First-principles data

Formula & Symmetry & System & measured & Method & Result \\
\hline
NaInTe2 & I4/mcm & - & - & DD-r²SCANH with spin-orbit coupling & computed energy band gap 1.5 eV \\
orthorhombic potassium iron bromide KFeBr3 & Pnma & - & - & r²SCAN+U & computed energy band gap 3.3 eV \\
brownmillerite Sr$_2$MnAlO$_5$ & - & transition: Néel & - & r²SCAN+U fit to orders & mean-field Néel temperature T_N from energy mapping 93 K; Curie-Weiss temperature from energy mapping -93 K; magnon bandwidth W from a fit to the energies of magnetic configurations 12 meV; magnon speed from a fit to the energies of magnetic configurations 5.1 km s⁻¹ \\
YRu2Si2 & I4/mmm & - & - & r²SCAN & ΔE$_f$ -1.0 eV atom⁻¹ \\
MgMoO$_4$ & F-43m, No. 216 & - & - & GGA-PBE & density 1.92 g/cm3; energy of cohesion 5.71 eV atom⁻¹ \\
TiTeI$_2$ & C2/m, No. 12 & - & - & HSE & ΔE$_f$ -0.8 eV atom⁻¹ \\
ScPdAl & P-62m, No. 189 & - & - & r²SCAN & net spin moment 0.0 Bohr magnetons per atom \\
K$_2$NaAlP$_2$ & Ibam, No. 72 & - & - & GGA-PBE & ΔE$_f$ -0.6 eV atom⁻¹ \\
Cs$_2$LiAl$_3$F$_{12}$ & R-3m, No. 166 & - & - & r²SCAN & ΔE$_f$ -3.7 eV atom⁻¹ \\
CoFe2O4 & Imma & transition: Curie & CoFe2O4 (inverse spinel, Fd-3m): Curie temperature 790 K & r²SCAN+U fit to orders, Monte Carlo & Curie temperature from energy mapping 725 K \\
BiBO$_3$ & Pna2$_1$, No. 33 & - & - & r²SCAN+rVV10 & ΔE$_f$ -2.0 eV atom⁻¹ \\
Na$_5$NiO$_2$S & P4/mmm, No. 123 & - & - & r²SCAN & maximum on-site magnetic moment 0.84 μ_B; magnetic polarization J 0.00 T; energetic preference for ferromagnetism over the lowest-lying alternative ordering -2 meV per magnetic atom \\
LiInSe$_2$ & R-3m, No. 166 & - & - & HSE & net spin moment 0.0 Bohr magnetons per atom \\
Rb$_2$CuAuSe$_2$ & P2/m, No. 10 & - & - & r²SCAN & average volume per atom 31 Å³/atom \\
TlSnCl$_3$ & Pnma, No. 62 & - & - & GGA-PBE & net spin moment 0.0 Bohr magnetons per atom \\
NiO & P6$_3$/mmc, No. 194 & - & NiO (Fm-3m): volume 9.12 Å³/atom (diffraction) & r²SCAN+U & average volume per atom 9 Å³/atom \\